Computed values

* rhombohedral KMg4Sb3 [R-3m, no. 166]: DD-RSH-CAM theoretical minimum direct band gap 1.407 eV
* tetragonal Cu2ZnI4 [I-42m, no. 121], +1% uniaxial strain along [100]: HSE theoretical minimum direct band gap 3.089 eV; vs experiment: Cu2ZnI4 (I-42m): band gap 3.1 eV (film, optical absorption)
* trigonal ordered Mg0.5Zn0.5S [P3m1, no. 156], at 2 GPa: HSE theoretical minimum direct band gap 3.679 eV
* hexagonal mercury(II) sulfide [P63mc, no. 186], on the lattice of HgSe: CAM-B3LYP theoretical minimum direct band gap 2.549 eV; vs experiment: unstrained HgS (P3121): band gap 2.0 eV (red form)
* monoclinic lithium hexafluoroarsenate(V) [C2/m, no. 12]: HSE theoretical minimum direct band gap 8.164 eV
* CsK4CuO2Se [P4/mmm], -1.5% uniaxial strain along [001]: PBEsol+D3 theoretical minimum direct band gap 1.271 eV
* beta-cristobalite SiO2 [I-42d], +3% uniaxial strain along [100]: DFT-LDA theoretical minimum direct band gap 6.643 eV; vs experiment: unstrained SiO2 (P42/mnm): optical gap 8.75 eV (single crystal, 290 K, optical absorption threshold)
* alpha-zinc pyrovanadate, -1.5% uniaxial strain along [001], other dimensions held: HSE theoretical minimum direct band gap 4.340 eV, energy relative to the unstrained structure 1.577 meV/atom, uniaxial stress (tension positive) -2.442 GPa
* monoclinic Cu2Ga2GeO6 [C2/m, no. 12], at 9 GPa: HSE theoretical minimum direct band gap 2.653 eV
* monoclinic Na2HgSiS2Se2 [C2, no. 5]: DD-RSH-CAM+SOC theoretical minimum direct band gap 2.938 eV
* Pb2Mg2SeSTe2 [Pm]: r²SCAN theoretical minimum direct band gap 1.208 eV
* half-Heusler TaCoSn: DD-RSH-CAM theoretical minimum direct band gap 1.339 eV
* Ca3PbF8 [Pm-3m]: B3PW91 theoretical minimum direct band gap 7.471 eV
* cubic calcium hexafluoroplumbate(IV) [Fm-3m, no. 225], at 2 GPa: GW (G0W0@r²SCAN) theoretical minimum direct band gap 7.712 eV
* orthorhombic AlInGa2As3Sb [Amm2, no. 38], +4.5% biaxial strain in the (001) plane: HSE theoretical minimum direct band gap 0.314 eV, energy relative to the unstrained structure 31.24 meV/atom, average in-plane stress (tensile positive) 4.057 GPa
* monoclinic Lu2C3N6 [C2/m, no. 12], on the lattice of Y2C3N6: HSE theoretical minimum direct band gap 3.877 eV